When Ca₃H₂I₄ in I4/mmm, no. 139 is calculated with r2SCAN+rVV10, the mean atomic volume is 38 Å³/atom. When La₃Tl in Pm3̄m, no. 221 (biaxial ε∥ = +1.2%, (001) plane) is calculated with r²SCAN, the mean atomic volume is 33 Å³/atom. In experiments on unstrained La3Tl (Pm-3m), the volume is 33.75 Å³/atom (diffraction). We ran rev-vdW-DF2 on a sheet of Pb4SSeTe2 (remark: doubtful) and found that its average electron effective mass is 0.83 m0. When Ga₂AlN₃ in I4̄m2, no. 119 is calculated with r²SCAN, the mean atomic volume is 11 Å³/atom. We ran PET-MAD-S 1.6 (machine-learned potential) on Li₃Zn₂Bi₂ in C2/m, no. 12 and found that its lowest optical-branch frequency at the BZ center (negative for an imaginary mode) is 25.85 cm^-1. When Li2AgNbO4 in P-6m2 is calculated with PBEsol, the calculated density is 4.548 g cm⁻³, the mean nearest-neighbour distance is 1.992 Å, the length of lattice vector a is 3.504 Å, the lattice constant c is 9.566 Å and the ⟨dNN⟩ (Ag site, 3-fold coordination) is 2.023 Å. We ran MACE-MPA-0 (machine-learned potential) on Cd₅HgSe₆ in P3̄m1, no. 164 (under an applied pressure of 2 GPa) and found that its mean atomic volume is 23 Å³/atom. We ran MACE-MPA-0 (machine-learned potential) on BaCd in Pm-3m and found that its E_f is -0.3 eV atom⁻¹. We ran HSE06 on a sheet of GeSSe (in the HfSSe lattice) and found that its calculated band gap Eg is 1.1 eV. When Ni₄Si₃Ge in Pm, no. 6 is calculated with PET-OMat-S (machine-learned potential) (remark: without LO-TO splitting), the maximum zone-center phonon frequency (no LO-TO splitting) is 392 cm^-1. We ran PBE on TaNbN₂ in Pmm2, no. 25 and found that its average DOS within approximately ±0.4 eV of the Fermi level is 0.087 states/eV per atom. We ran PET-OMat-S (machine-learned potential) on CaCdGe in P6̄2m, no. 189 and found that its E_f is -0.5 eV atom⁻¹. We ran r2SCAN+rVV10 on Sc₂InGaS₆ in Cm, no. 8 (biaxial ε∥ = +1%, (001) plane) and found that its calculated minimum direct energy gap is 2.088 eV. When corundum-type dititanium trioxide is calculated with PBEsol (remark: doubtful), the average DOS within approximately ±0.2 eV of the Fermi level is 0.409 states/eV per atom. When LiH (lithium hydride) in Fm3̄m, no. 225 (-2% uniaxial deformation along [111]) is calculated with PET-MAD-S 1.6+D3(BJ) (machine-learned potential), the mean atomic volume is 7 Å³/atom. In the lab, unstrained LiH (Fm-3m) shows a volume of 8.16 Å³/atom (diffraction). We ran PBE on a sheet of Bi₂S₃ (bismuth trisulfide) and found that its average electron effective mass is 0.15 m0. When InGa3S4 in P3m1 is calculated with LDA, the hole conductivity effective mass (directional harmonic mean) is 0.305 m0. We ran rigid-ion Morse (force field) on rutile germanium oxide (+0.75% uniaxial deformation along [001]) and found that its mean atomic volume is 9 Å³/atom. In the lab, unstrained GeO2 (P42/mnm) shows a volume of 9.20 Å³/atom (diffraction). When SnCdSeTe in P4/mmm, no. 123 (in the SnGeSeTe lattice) is calculated with PET-OMAD-S (machine-learned potential), the lowest optical-branch frequency at the BZ center (negative for an imaginary mode) is -43.33 cm^-1. When Ba₃Ti₂SnO₉ in Cmmm, no. 65 (biaxial ε∥ = +2%, (001) plane) is calculated with PBE (remark: doubtful), the average electron effective mass is 1.48 m0. We ran WC on Sr3MgNb2O9 in P-3m1 (-0.5% uniaxial strain along [11-20]) and found that its average electron effective mass is 0.66 m0. When Cu₄OsN₄ in P4̄3m, no. 215 is calculated with PBE (remark: doubtful: it includes the strain energy of another functional's geometry), the E_f is 0.7 eV atom⁻¹. When SrCaSn₂O₆ in P4/mmm, no. 123 is calculated with PBEsol, the average electron effective mass is 0.21 m0. We ran PBEsol on Au₇Ag₃Sn₂Bi₃ in P3m1, no. 156 (under an applied pressure of 1.5 GPa) and found that its average DOS within approximately ±0.4 eV of the Fermi level is 0.353 states/eV per atom. We ran MACE-MPA-0 (machine-learned potential) on FeGa2 in P4/mmm and found that its lowest optical-branch frequency at the BZ center (negative for an imaginary mode) is 95.64 cm^-1. When Ta₂CSi in Pmc2₁, no. 26 is calculated with PET-OMAD-S (machine-learned potential) (remark: doubtful: it relaxed to a cell whose proportions differ from the given one's by over 8%; without LO-TO splitting), the maximum zone-center phonon frequency (no LO-TO splitting) is 682 cm^-1. We ran rVV10 on Ag₃AlGa₂S₃Se₃ in Cm, no. 8 and found that its average DOS within approximately ±0.4 eV of the Fermi level is 0.483 states/eV per atom. We ran PBEsol on IrCo₃ in Cmmm, no. 65 (biaxial ε∥ = +3%, (001) plane) and found that its total magnetic moment per atom is 1.3 μ_B/atom. We ran GLLB-SC on rhombohedral barium titanium oxide (ε_biax = +2% in the (0001) plane, all other strains zero) and found that its hole conductivity effective mass (directional harmonic mean) is 1.733 m0. When MgInB₂C₂ in Pmm2, no. 25 is calculated with revTPSS, the mean atomic volume is 12 Å³/atom. We ran PET-OMAD-S+D3(BJ) (machine-learned potential) on GaAlAs₂ in P4̄m2, no. 115 and found that its compression modulus is 71 GPa. We ran PET-MAD-S 1.6 (machine-learned potential) on Ba3S2Se in P-6m2 (remark: without LO-TO splitting) and found that its maximum zone-center phonon frequency (no LO-TO splitting) is 242 cm^-1.